First-principles data

Ti₅GaSn₂ [I4/mcm]
functional: r²SCAN
E_f: -0.46 eV per atom

NiCu₂ [P-3m1]
functional: r²SCAN
E_f: 0.02 eV per atom

VWCr [I4mm]
functional: r²SCAN
E_f: 0.02 eV per atom

TmPdGa₂ [Cmcm]
functional: r²SCAN
E_f: -0.86 eV per atom

D019 YAl3 [P63/mmc]
functional: r²SCAN
E_f: -0.47 eV per atom
measured: formation enthalpy -0.4809 eV/atom (Calvet calorimetry)

Y₂MnRu₂ [Immm]
functional: r²SCAN
E_f: -0.29 eV per atom

Fe7Zn [Fm-3m]
functional: r²SCAN
E_f: 0.06 eV per atom

Pt₂AuAl₄ [C2/m]
functional: r²SCAN
E_f: -0.78 eV per atom

Sc₂CoSn₂ [Ibam]
functional: r²SCAN
E_f: -0.47 eV per atom

P2Se [Pm]
functional: r2SCAN+rVV10
E_f: 0.01 eV per atom

Cs₂TlNpBr₆ [Pmmn]
functional: r2SCAN+U
E_f: -1.81 eV per atom

C₂₆H₆F₁₀N₂ [P-1]
functional: r2SCAN+rVV10
E_f: -0.28 eV per atom

Ag2In4Sn [Cm]
functional: r²SCAN
E_f: 0.06 eV per atom

LiBaBi [P6₃/mmc]
functional: r2SCAN+rVV10
E_f: -1.03 eV per atom

Rb₅AuP₂ [P6₃/mmc]
functional: r2SCAN+rVV10
E_f: -0.45 eV per atom

K₂Li₂ZrS₄ [C2/m]
functional: r²SCAN
E_f: -1.66 eV per atom